compound, symmetry, case, expt., functional, remark, result
trigonal Hf2NbSe3Te3, "P3m1, trigonal", "biaxial ε_∥ = -1%, (0001) plane", -, DFT-LDA, -, density of states within about 0.2 eV of the Fermi level 0.447 states/eV per atom
orthorhombic Ti3FeCu, "Fmmm, orthorhombic", -, -, GGA-PBEsol, -, volume 14.6 Å³ per atom
rhombohedral Pt3Cu4, "R3m, rhombohedral", -, -, PET-OMat-S (machine-learned potential), -, energy of formation -0.09 eV per atom
Mg4BC, P-3m1, P-3m1 order with 100% unlike pairs, -, r2SCAN+D3(BJ), doubtful: it includes the strain energy of another functional's geometry, energy of formation 0.04 eV per atom
cubic TaCoCu4, "F-43m, cubic", -, -, SevenNet-l3i5 (machine-learned potential), -, energy of formation 0.07 eV per atom
CoPt2Ni5, I4/mmm, +0.75% uniaxial strain along [001], -, r²SCAN, -, density of states within about 0.2 eV of the Fermi level 1.010 states/eV per atom; spin polarisation near the Fermi level -65.68 %; largest spin moment on one atom 2.110 μB
tetragonal Ti5Ir4Al, "P4/mmm, tetragonal", -, -, DFT-LDA, without LO-TO splitting, top optical phonon 339 cm⁻¹
Sb2S7, P-1, -1% biaxial strain in the (001) plane, -, r2SCAN+D3(BJ), -, lattice constant a 6.571 Å; lattice constant b 6.587 Å; lattice constant c 10.93 Å; density 3.330 g/cm³; mean distance to the nearest neighbour 2.252 Å; shortest distance from Sb to its first shell of neighbours 2.357 Å
tetragonal W2Ni, "I4/mcm, tetragonal", -, -, r²SCAN, -, density 16.79 g/cm³; mean distance to the nearest neighbour 2.483 Å; lattice constant a 5.969 Å; lattice constant c 4.733 Å; mean distance from the W site to its 15 nearest neighbours 2.888 Å
monoclinic Pt3Si, -, "biaxial ε_∥ = -1.5%, (001) plane", -, CHGNet 0.3.0 (machine-learned potential), -, "energy relative to the unstrained cell 2.164 meV/atom; mean in-plane stress, positive in tension -1.367 GPa"
tetragonal Co4AlB, "I422, tetragonal", 120° spiral magnetic order, -, DFT-LDA, -, density of states within about 0.4 eV of the Fermi level 1.450 states/eV per atom; largest spin moment on one atom 0.610 μB; energy relative to the parallel start 54.72 meV per Co atom
trigonal Cd7HgSe7Te, "P3m1, trigonal", -, -, GGA-PBEsol, -, energy of formation -0.48 eV per atom
monoclinic dibarium trisilicate, "P2_1, monoclinic", "biaxial ε_∥ = -0.75%, (001) plane", -, PET-OMAD-S (machine-learned potential), -, "energy relative to the unstrained cell 0.539 meV/atom; mean in-plane stress, positive in tension -0.744 GPa"
orthorhombic Ti3Ag3Au, "Cmmm, orthorhombic", "biaxial ε_∥ = -0.8%, (010) plane", -, GGA-PBEsol, -, net moment 0.08 μB per atom
trigonal V3FeAl2C2, "P3m1, trigonal", -, -, r²SCAN, -, net moment 0.23 μB per atom
cubic tantalum trialuminide, "Fm-3m, cubic", -, "TaAl3 (I4/mmm): volume = 15.75 Å³/atom (293 K, diffraction)", HISS, -, volume 16.1 Å³ per atom
rhombohedral Ga5As2Sb3, "R-3m, rhombohedral", -, -, GGA-PBEsol, -, energy of formation -0.01 eV per atom
Mo2Co3Al, Cmmm, -, -, DFT-LDA, doubtful: it includes the strain energy of another functional's geometry, energy of formation -0.17 eV per atom
orthorhombic In6TaVO8, "Pmm2, orthorhombic", "+1.6% biaxial strain in (001), no Poisson relaxation", -, r²SCAN, -, "energy relative to the unstrained cell 2.148 meV/atom; mean in-plane stress, positive in tension 1.375 GPa"
triclinic C22H24S4, "P-1, triclinic", -, -, rVV10, doubtful: the cell isn't fully relaxed, energy of formation -0.11 eV per atom
In2Ga2Al3P7, R3m, -, -, r²SCAN, -, volume 21.8 Å³ per atom
cubic Sr6In2O, "Fm-3m, cubic", "uniaxial [111] strain of +1%, laterally clamped", -, HSE12s, -, calculated band gap 0.00 eV
tetragonal PdAl2Br4Cl2, "I4/mmm, tetragonal", in the PdTl2Br4Cl2 lattice, -, GGA-PBEsol, -, mean distance to the nearest neighbour 2.649 Å; mean distance from the Al site to its 12 nearest neighbours 3.518 Å
tetragonal CuCo2Al3, "I4/mmm, tetragonal", "+2.25% shear, axes [100] and [001]", -, HSE, -, density of states within about 0.4 eV of the Fermi level 0.307 states/eV per atom; energy relative to the unstrained cell 2.532 meV/atom; shear stress 3.067 GPa